MoS₂Se₂W (Cm), two-dimensional (2D) nanosheet, 2 layers thick | DFT-LDA | computed direct gap E_g,dir 1.301 eV [experiment: MoS2Se2W (alloy, P63/mmc): optical gap 1.74 eV (nanostructure, UV-Vis absorbance)]
MoP₃TaW (Cm), point defect C_P (next to 1 Mo, 3 Ta and 2 W), doped with 16.7% carbon | DFT (PBEsol) | mean density of states in a window of roughly ±0.4 eV centred on E_F 0.375 states/eV per atom
BiInN₄Sc₂ (P4/mmm), neutral point defect V_Bi, vs. pure elements, 32 atoms/cell | DFT (PBE) (remark: doubtful: it includes the strain energy of another functional's geometry) | E_form -0.83 eV
ordered InP₀.₅Sb₀.₅ (Pmn2₁) | PET-OMat-S+D3(BJ) (machine-learned potential) | transverse elastic wave velocity in the polycrystal 2.193 km/s | θ_D from elastic constants 234.3 K
Li₂MoO₄V (C2/m) | DFT (PBEsol) | a 10.46 Å | b lattice parameter 2.750 Å | lattice parameter c 4.764 Å | density 5.512 g/cm³ | mean NN distance 2.022 Å | ∠(a, c) of the conventional cell 98.62 deg
Al₂GaInP₄ (010) (Cm), 7.9 Å thick layer | HSE06@PBE | ionization potential (IP) 5.99 eV
AlGaIn₂Sb₄ (010) (Cm), 9.1 Å thick layer | r2SCAN+D3(BJ) (remark: doubtful: it includes the strain energy of another functional's geometry) | γ_surf 0.60 J/m^2
Al₂GaIn₃N₆ (C2/m) | DFT-LDA (remark: doubtful) | electron effective mass 0.29 m_0
half-Heusler MnNiSb (110) (F-43m), 10.3 Å thick layer | DFT-LDA | mean density of states in a window of roughly ±0.2 eV centred on E_F 0.369 states/eV per atom | maximum spin magnetic moment on a single atom 3.967 μ_B
MgTlY (10-10) (P-62m), 13.1 Å thick layer | DFT (PBE) | mean density of states in a window of roughly ±0.2 eV centred on E_F 0.661 states/eV per atom
HfO₈Si₂Th (I-4m2) | DFT-LDA | bulk elastic modulus 209 GPa
silver oxide (P4₂/nnm), point defect Pt_Ag, biaxial ε_∥ = -0.8% on (001), doping level 1/16 | mBJ | maximum spin magnetic moment on a single atom 0.510 μ_B
AsIn₃P₂ (C222₁) | r2SCAN meta-GGA (remark: doubtful: it includes the strain energy of another functional's geometry) | formation enthalpy -0.37 eV per atom
CSiV₂ (11-20) (R-3m), 7.2 Å thick layer | DFT (PBE) | vacuum work function 3.95 eV
As₂Ga₄InP₃ (010) (Cm), 7.9 Å thick layer | DFT-LDA | ionization potential (IP) 5.34 eV
CdSeTeZn (11-20) (R3m), 8.6 Å thick layer | HSE06@PBE | computed direct gap E_g,dir 2.245 eV
L12 Ag₃In, neutral point defect V_In, indium-rich, 32 atoms/cell | DFT-LDA | E_form 1.09 eV
rock-salt tin monosulfide | DFT-LDA | longitudinal acoustic velocity (polycrystalline average) 4.570 km/s | transverse elastic wave velocity in the polycrystal 2.507 km/s | θ_D from elastic constants 292.3 K [experiment: SnS (Pnma): longitudinal speed of sound 3715 m/s (ultrasonic pulse echo), transverse speed of sound 1701 m/s (ultrasonic pulse echo); SnS (phase not stated): Debye temperature 270 K (80 K)]
ZrMoS4 (P-6m2) | DFT-LDA (remark: doubtful) | mean density of states in a window of roughly ±0.4 eV centred on E_F 0.199 states/eV per atom
indium monoselenide (R3m) | PBE+D3(BJ) | computed direct gap E_g,dir 0.322 eV [experiment: smallest direct gap 1.35 eV (rhombohedral)]
rutile titanium dioxide (001), 5.9 Å thick layer | MACE-MPA-0 (machine-learned potential) | γ_surf 0.85 J/m^2 [experiment: TiO2 (rutile, P42/mnm): mean surface energy 2.2 J/m² (calorimetry)]
GeSc₂SeTe₃ (010) (Imm2), 8.7 Å thick layer | DFT-LDA | electron affinity χ 4.50 eV
ordered Al₀.₇₅Ga₀.₂₅Te (I-42m) | r2SCAN meta-GGA | formation enthalpy -0.12 eV per atom
CGeSi₂ (P3m1), point defect Sn_Ge, substitution level 1/9 | DFT (PBEsol) | energy of substitution 1.25 eV